First-principles data

CuPSe (space group Pnma) by DFT-r2SCAN (remark: without LO-TO splitting) → maximum zone-center phonon frequency (no LO-TO splitting) 420 1/cm
Zr2As (space group I4/mmm), at 8 GPa by SOGGA11 (remark: without LO-TO splitting) → maximum zone-center phonon frequency (no LO-TO splitting) 277 1/cm
triclinic RaSnCl3F3 (space group P1) by DFT-PBEsol → static ε_r 7.2
InAl2Ga3N6 (space group P1) by DFT-PBEsol → average ε_∞ 5.700, n_∞ (orientational average) 2.388
orthorhombic MoZrTa2Si2 (space group Fmm2) by DFT-PBEsol (remark: without LO-TO splitting) → maximum zone-center phonon frequency (no LO-TO splitting) 429 1/cm
orthorhombic WTiMo2Te8 (space group Pmm2) by rVV10 → electronic DOS in a window of about ±0.4 eV centered on the Fermi energy 0.498 states/eV per atom, G_VRH 22.16 GPa, aggregate Young's modulus Y (VRH) 55.78 GPa, Poisson's ratio (Hill) 0.259
orthorhombic Ba4ZnCd (space group Cmmm) by optB86b-vdW → electronic DOS in a window of about ±0.2 eV centered on the Fermi energy 1.085 states/eV per atom
orthorhombic InGaPSb (space group Pmm2) by DFT-HSE06 → calculated band gap 0.56 eV
orthorhombic SnPb3Se2Te2 (space group Fmm2) by rSCAN (remark: doubtful: it includes the strain energy of another functional's geometry) → enthalpy of formation -0.49 eV atom⁻¹
monoclinic AlBN2 (space group Pm), +2% strain applied along the [100] axis by rVV10 → calculated band gap 1.81 eV
PdPt2Bi2 (space group R-3m), +2% biaxial strain in the (0001) plane, other dimensions held by DFT (LDA) → electronic DOS in a window of about ±0.2 eV centered on the Fermi energy 0.442 states/eV per atom, E(ε) − E(0) 14.57 meV per atom, half-trace of the in-plane stress tensor (compression negative) 5.455 GPa
orthorhombic HfSi2GeO8 (space group Cmm2) by DFT (LDA) → electron effective mass 0.48 m₀
cubic Gd6Ga2CO (space group Fm-3m) by MACE-MPA-0 (machine-learned potential) → G_VRH 42.82 GPa, aggregate Young's modulus Y (VRH) 109.7 GPa, highest Γ-point phonon frequency of the simulation cell 415.0 1/cm, Poisson's ratio (Hill) 0.281, polycrystalline longitudinal sound velocity 4.160 km/s, transverse sound velocity v_t of the polycrystalline aggregate 2.297 km/s
monoclinic La3Fe6Si2Ge (space group C2/m) by DFT-PBEsol (remark: doubtful: it relaxed to a cell whose proportions differ from the given one's by over 8%) → magnetic moment per atom 0.61 Bohr magnetons per atom
orthorhombic BaZnTe2O7 (space group Ama2), -1% biaxial strain parallel to (001) by r2SCAN+D3(BJ)+SOC → atomic volume 13.8 Å³ per atom [measured: unstrained BaZnTe2O7 (Ama2): volume 14.12 Å³/atom (296 K, diffraction)]
triclinic In2SeS5 (space group P1) by r2SCAN+D3(BJ) → electron effective mass 0.44 m₀
orthorhombic TaRuNiCu (space group Pmmm) by DFT (LDA) → calculated band gap 0.00 eV
monoclinic FeC2N2S2 (space group C2/m) by rVV10 (remark: not the ground state) → atomic volume 16.6 Å³ per atom [measured: volume 16.92 Å³/atom (10 K, diffraction)]
tetragonal LaRh2GaGe (space group I4mm) by DFT-PBEsol → in-plane ρ_0 × λ (⊥ c) 21.85 10⁻¹⁶ Ω m², c-axis resistivity scaling figure of merit (ρ_0λ) 8.503 10⁻¹⁶ Ω m², Poisson's ratio (Hill) 0.285, polycrystalline longitudinal sound velocity 4.868 km/s, transverse sound velocity v_t of the polycrystalline aggregate 2.671 km/s, Debye temperature derived from elastic moduli 336.4 K
rhombohedral Sc2SbSe (space group R3m) by HISS → electronic DOS in a window of about ±0.2 eV centered on the Fermi energy 0.582 states/eV per atom, average v_F 3.424 10⁵ m/s
rhombohedral Rb2PbGeBr6 (space group R-3), at 3 GPa by DFT-PBEsol → calculated minimum vertical band gap 0.996 eV
tetragonal Ta4MnCo (space group I422) by DFT-PBEsol → enthalpy of formation -0.14 eV atom⁻¹
AlB2-type scandium diboride by DFT-r2SCAN → mass per unit volume 3.666 g/cm^3, nearest-neighbor distance averaged over all atoms 2.053 angstrom, a-axis lattice constant 3.143 angstrom, unit-cell parameter c 3.525 angstrom, mean Sc–neighbor distance (12 nearest neighbors) 2.530 angstrom [measured: density 3.67 g/cm³ (hexagonal), a = 3.148, c = 3.515 Å (298 K)]
Cs2TiBr6 (space group Fm-3m), on the lattice of Cs2ZrBr6 by DFT-r2SCAN → nearest-neighbor distance averaged over all atoms 2.831 angstrom, mean distance d_avg of the 6 nearest atoms from the Ti site 2.528 angstrom
Ti2CuGe (space group P4/mmm), +1% biaxial strain in the (001) plane by HSEsol (remark: without LO-TO splitting) → maximum zone-center phonon frequency (no LO-TO splitting) 340 1/cm
monoclinic Sr2Sn4TeS5 (space group C2) by DFT (LDA) → atomic volume 25.8 Å³ per atom
tetragonal Ir2RhCu (space group I-4m2) by DFT-PBEsol → K_0 307 GPa
ramsdellite titanium(IV) oxide (space group Pnma) by DFT-r2SCAN → frequency of the lowest Γ-point optical mode (negative values denote imaginary frequencies) 57.82 1/cm
tetragonal Sc2InAl2N5 (space group I4mm) by HSEsol → calculated band gap 1.64 eV
rhombohedral SrCaPt3Zn (space group R3m), -0.75% strain applied along the [1-100] axis by DFT-HSE06 → atomic volume 19.2 Å³ per atom
rhombohedral Ti3MoC3N (space group R3m) by DFT-PBEsol → enthalpy of formation -0.99 eV atom⁻¹
orthorhombic SrHfO3 (strontium hafnium oxide) (space group Cmcm), +1% biaxial strain parallel to (001) by TPSSh → calculated minimum vertical band gap 5.045 eV [measured: SrHfO3 (Pnma): band gap 6.1 eV (film, spectroscopic ellipsometry)]